* Ta2Co3Cu (R-3m), +6.75% shear strain between [0001] and [1-100]: HSE12 calculated VBM–CBM gap 0.00 eV
* LaNiRuSi2 (I-4m2): DFT-HSE06 calculated VBM–CBM gap 0.00 eV
* NaGaIn2Br6 (R-3), on the lattice of NaGaIn2Cl6: DD-PBE0 calculated VBM–CBM gap 2.62 eV
* Be2Zn4Se4STe (P1): DD-r2SCANH calculated VBM–CBM gap 3.20 eV
* Cs2Pb2Br3Cl3 (Cm): B3LYP calculated VBM–CBM gap 4.41 eV [experiment: CsPbBr1.5Cl1.5 (alloy, Pnma): band gap = 2.6 eV (diffuse reflectance)]
* GaB3Sb2As2 (Cm), -2% uniaxial strain along [010]: DFT-HSE06 (remark: doubtful: so small a gap may close between the k-points) calculated VBM–CBM gap 0.05 eV
* Ga4As2PSb (I-4): SCAN calculated VBM–CBM gap 0.65 eV
* NaSbTi2O6 (C2/m): DFT-HSE06 calculated VBM–CBM gap 3.05 eV
* Mn2N (P63/mmc), +3.6% biaxial strain in the (0001) plane: DFT-HSE06 calculated VBM–CBM gap 0.00 eV
* V3C2Si (P63/mmc), on the lattice of Ti3C2Si: DFT-HSE06 calculated VBM–CBM gap 0.00 eV
* Cd2Si2As3N (C2): DFT-r2SCAN calculated VBM–CBM gap 0.39 eV
* YTaO4 (I41/amd): DD-r2SCANH calculated VBM–CBM gap 7.14 eV [experiment: YTaO4 (P2/c): optical gap = 5.1 eV (at an unstated temperature, from absorption and luminescence, on a powder)]